Computed values

crystal  symmetry  case  functional  remark  result  experiment
zinc-blende indium monophosphide  F-43m  neutral P-site vacancy (VP), 32-atom simulation cell, P-rich chemical potentials  PET-OMat-S (machine-learned potential)  -  E_form 2.2 eV  -
(001) B19 IrW surface  Pmma  film 19.4 angstroms in thickness  DFT-r2SCAN  -  electronic density of states near the Fermi level (within about 0.2 eV) 0.741 states/eV per atom  -
(001) rock-salt titanium(III) nitride surface  Fm-3m  film 10.5 angstroms in thickness  WC  -  vacuum work function 2.9 eV  TiN (Fm-3m): work function = 4.7 eV
monoclinic Zn₄Cd₂S₃Te₂Se  Cm  -  r²SCAN+SOC  doubtful: it includes the strain energy of another functional's geometry  mixing energy relative to Cd₂Zn₄S₃Te₃ and Cd₂Zn₄S₃Se₃ in the Cm structure 24.82 meV per atom  -
(001) monoclinic NiSeS surface  P2₁/c  film 5.7 angstroms in thickness  DFT-PBEsol  -  specific surface energy 0.4 J/m^2  -
cubic PbTa₃  Pm-3n  Hf substitutional on Ta (HfTa), site fraction 1/24  DFT-r2SCAN  doubtful  electronic density of states near the Fermi level (within about 0.4 eV) 0.849 states/eV per atom  -
elemental antimony  -  thin film exposing the (11-20) face, thickness ~9 Å, Sn replacing the outermost Sb atoms  DFT-PBE  -  vacuum work function 4.1 eV  -
monoclinic In₂TeSe  Cm  ultrathin sheet, 2-layer slab  DFT (LDA)  -  ionization energy 5.3 eV  -
monoclinic MoTi₄N₅  C2/m  -  DFT-PBEsol  -  electronic density of states near the Fermi level (within about 0.4 eV) 0.411 states/eV per atom  -
BaNb2V2O11  R-3m  -  DFT-PBE  -  cell length a 5.600 angstrom; lattice parameter c 28.61 angstrom  -
orthorhombic germanium(II) sulfide  Pnma  ultrathin sheet, 3-layer slab  DFT-PBEsol  -  calculated bandgap 1.3 eV  GeS (Pnma): band gap = 1.6 eV (nanostructure, 60 layers, absorption edge)
(11-20) rhombohedral AlAg surface  R-3m  film 8.8 angstroms in thickness  optB88-vdW  -  vacuum work function 4.6 eV  -
(100) orthorhombic WMoSi₄ surface  Cmmm  film 9.0 angstroms in thickness  LDA (VWN)  -  electronic density of states near the Fermi level (within about 0.2 eV) 0.461 states/eV per atom  -
rhombohedral Ge₄Si₃C  R3m  neutral Si on the C site (SiC), 32-atom simulation cell, with respect to the elemental phases  PET-OMat-S (machine-learned potential)  -  E_form -2.7 eV  -
(11-20) trigonal Si₃Ge₂Sn surface  P3m1  8.1 Å thick hydrogen-passivated film  DFT-PBE  -  calculated minimum direct band gap 1.167 eV  -
triclinic Ga₅Al₃Te₂Se₂S₄  P1  -  DFT-PBE  -  average electron effective mass 0.61 m_0  -